Computed values

[HSE06] B3As2Sb in P-4m2: calculated electronic band gap = 1.24 eV
[PBEsol] rhombohedral MgCd2Hg2Te5 in R3m, biaxially strained by +2% in the (0001) plane: calculated electronic band gap = 0.00 eV
[TPSSh] tetragonal Hg4S2SeTe in I-42m: calculated electronic band gap = 0.00 eV
[rev-vdW-DF2] Y2TiInN in P4/mmm, on the lattice of Y2HfInN: calculated electronic band gap = 0.00 eV
[r2SCAN+SOC] rhombohedral AgAuSn in R-3m: calculated electronic band gap = 0.00 eV
[HSE12s] orthorhombic CuInSiO4 in Imma: calculated electronic band gap = 1.87 eV
[r2SCAN] hexagonal Mg2Ge in P-62m: calculated electronic band gap = 0.00 eV [observed: Mg2Ge (Fm-3m): band gap 0.57 eV (optical indirect gap)]
[HSE06] tetragonal K2GeCl6 in I4/m, +3% shear deformation between [100] and [001]: calculated electronic band gap = 3.35 eV
[HISS] Ga6P2As3Sb in Pmm2: calculated electronic band gap = 1.45 eV
[PBE0] rhombohedral GeSb2Se4 in R-3m, ε_[0001] = -2.25%, uniaxial: calculated electronic band gap = 0.79 eV
[DD-r2SCANH] LiI in P-3m1, -0.5% uniaxial strain along [1-100]: calculated electronic band gap = 6.70 eV [observed: unstrained LiI (Fm-3m): band gap 6.4 eV]
[HSEsol] orthorhombic Mg2Cd2SeTe3 in Amm2: calculated electronic band gap = 1.91 eV
[LDA] rhombohedral ordered Mg0.4Zn0.6Se in R3m: calculated electronic band gap = 1.62 eV
[DD-r2SCANH] tetragonal Cs2ZnCl4 in I4/mmm: calculated electronic band gap = 6.82 eV
[PBEsol+U] tetragonal CaCrO4 in I41/amd, pressure: 2.5 GPa: calculated electronic band gap = 2.38 eV
[HSE06] rhombohedral ZrNb4 in R-3m: calculated electronic band gap = 0.00 eV
[HSE06] rhombohedral Bi6WO12 in R-3, +1.5% shear deformation between [1-100] and [11-20]: calculated electronic band gap = 3.40 eV
[PBEsol] cubic FeCoAl2 in Fm-3m, pressure: 5 GPa: calculated electronic band gap = 0.00 eV
[TASK] orthorhombic BaHN in Cmcm: calculated electronic band gap = 2.88 eV
[HSE06] rhombohedral MgCdZn3S5 in R3m, biaxially strained by -1% in the (0001) plane: calculated electronic band gap = 2.89 eV
[HSE06] Zn2SiO4-III in Pnma: calculated electronic band gap = 4.66 eV [observed: Zn2SiO4 (willemite, R-3): band gap 5.4 eV]
[HSE06] spinel Mg2GeO4: calculated electronic band gap = 5.21 eV [observed: Mg2GeO4 (spinel, Fd-3m): optical gap 5.1 eV (film, spectroscopic ellipsometry)]
[r2SCAN] tetragonal CdGa2 in I41/amd: calculated electronic band gap = 0.00 eV
[WC] monoclinic MoAs2 in C2/m, +6.75% shear deformation between [001] and [010]: calculated electronic band gap = 0.00 eV [observed: unstrained MoAs2 (C2/m): band gap 0 eV (a metal, no gap)]